Computed values

Crystal, Space group, Case, Theory, Result, measured
AgCuSiTe3, Cc, -, r²SCAN+rVV10, volume per atom 27.6 Å^3/atom, -
Al2SiTe, I-42d, -, HSE06+D3, theoretical VBM–CBM gap 1.51 eV, -
Mg2Ga, Pnma, -, r2SCAN, volume per atom 19.8 Å^3/atom, Mg2Ga (P-62c): volume 20.15 Å³/atom (diffraction)
Pt2TiO6, P321, (03-32) surface, r²SCAN+U, work function Φ 6.32 eV, -